compound & symmetry & system & functional & cell volume per atom [Å3/atom] & observed \\
\hline
Ti$_4$SiC & Imma & - & PBEsol & 15 & - \\
cubic DyRh3C & Pm-3m & - & revPBE+U & 15 & - \\
ordered TiNb$_{0.5}$Ta$_{0.5}$Si$_4$ & Pmm2 & - & PET-OMat-S (machine-learned potential) & 15 & - \\
RuCoAl2 & Fm-3m & - & PET-OMat-S (machine-learned potential) & 13 & - \\
YIn$_3$ & Fm-3m & at a pressure of 3 GPa & PBEsol & 24 & YIn3 (Pm-3m) at ambient pressure: volume 24.33 Å³/atom (diffraction) \\
ZrGeSi$_2$O$_8$ & C2 & ε$_{biax}$ = -3% in the (100) plane & SevenNet-0 (machine-learned potential) & 17 & - \\
Ti$_6$AlSb & P-6m2 & at a pressure of 7.5 GPa & PBE & 16 & - \\
InAl$_2$P$_2$N & P3m1 & - & PBE & 19 & - \\
Nb3Te4 & P63/m & - & PBE & 26 & volume 25.69 Å³/atom (diffraction) \\
alpha-Ga$_4$GeO$_8$ & - & - & MACE-MPA-0 (machine-learned potential) & 11 & volume 10.84 Å³/atom (diffraction) \\
ZrCuPb$_2$ & P4/nmm & - & PET-OMat-S (machine-learned potential) & 22 & - \\
ordered Ga$_{0.2}$Al$_{0.8}$Sb & Cm & ε$_{biax}$ = +2.4% in the (100) plane & PET-OMat-S (machine-learned potential) & 31 & - \\
Co$_3$PdSi$_4$ & R3 & +1.5% strain applied along the [0001] axis & GFN1-xTB (tight binding) & 12 & - \\
ordered Cs$_{0.5}$Li$_{1.5}$S & P-3m1 & - & PW91 & 34 & - \\
MgS & P3m1 & - & PBE & 23 & MgS (Fm-3m): volume 17.61 Å³/atom (diffraction) \\
MnNiF$_4$ & Cmmm & - & PBEsol & 12 & - \\